Simulation summary

C₅H₁₄ClN₃ (P2₁/c) / vdW-DF3-opt2 / volume 8.5 A^3/atom [measured: volume = 8.91 Å³/atom (120 K, diffraction)]
SmMnGa (P4/nmm) / MACE-MPA-0 (machine-learned potential) / E_form -0.31 eV per atom
RbIF (I4/mmm) / TM / E_form -1.94 eV per atom
GeSb₂S₄ (R3m), under biaxial strain of +1.6% in the (0001) plane / rev-vdW-DF2 / E_strain 3.287 meV per atom / half-trace of the in-plane stress tensor (compression negative) 1.486 GPa
Cu₂CoO₃ (Pmmn) / r²SCAN (remark: doubtful: two programs disagree under PBEsol) / E_form -0.85 eV per atom
SnSi₂ (I4/mmm) / PET-MAD-S 1.6 (machine-learned potential) / volume 20.0 A^3/atom
Ba₂SnGeO₆ (P4/mmm) / rigid-ion Morse (force field) / minimum optical phonon frequency ω_min at the Γ point (imaginary modes negative) 36.43 cm⁻¹
Sc₂PAs (P6₃/mmc) / PBEsol / volume 19.2 A^3/atom
TaRuCoGa (F4̄3m), under biaxial strain of +1% in the (111) plane / LDA / density of states within about 0.2 eV of the Fermi energy 0.701 states/eV per atom / Fermi velocity averaged over the Fermi surface 2.536 10⁵ m/s / spin polarization near E_F 23.54 % / maximum local spin moment 0.585 Bohr magnetons / spin-orbit-induced magnetic anisotropy energy (positive for an easy axis) 0.004 meV per atom / magnetocrystalline anisotropy energy per unit volume (positive values favor an easy axis) 0.051 MJ/m³
CaSn₂Te₃ (Immm) / r²SCAN / v_t (polycrystal) 2.158 km s⁻¹ / Debye temperature from elastic wave velocities 222.9 K
Ba₂PtIrSb₂ (P6̄m2) / MACE-MPA-0 (machine-learned potential) (remark: without LO-TO splitting) / highest Γ-point phonon frequency 158 cm⁻¹
Ta₅CN₄ (R3̄m), at a pressure of 4.5 GPa / HSE06 / theoretical energy band gap 0.00 eV
HfPt₄Te₁₀ (C2/m), at a pressure of 3 GPa / rev-vdW-DF2 / density of states within about 0.4 eV of the Fermi energy 0.403 states/eV per atom
Ca₄MgCdP₂As₂ (Cm), under biaxial strain of +1% in the (001) plane / HSE06 / lattice parameter along the a axis 16.20 angstrom / cell parameter along the b axis 4.274 angstrom / lattice parameter c 7.221 angstrom / crystallographic density D_x 3.381 g/cm^3 / average nearest-neighbor distance 2.737 angstrom / shortest P–neighbor distance in the first coordination shell 2.546 angstrom
CdHg4S5 (I-4) / PET-OMAD-S (machine-learned potential) / second-order elastic constant C44 23.20 GPa / Poisson's ratio from the Hill-averaged bulk and shear moduli 0.385 / polycrystalline longitudinal sound velocity 3.330 km s⁻¹ / v_t (polycrystal) 1.440 km s⁻¹ / Debye temperature from elastic wave velocities 165.2 K
FeB-type MnB (Pnma), under biaxial strain of +1.5% in the (010) plane / PBEsol / volume 8.3 A^3/atom [measured: unstrained MnB (Pnma): volume = 8.58 Å³/atom (diffraction)]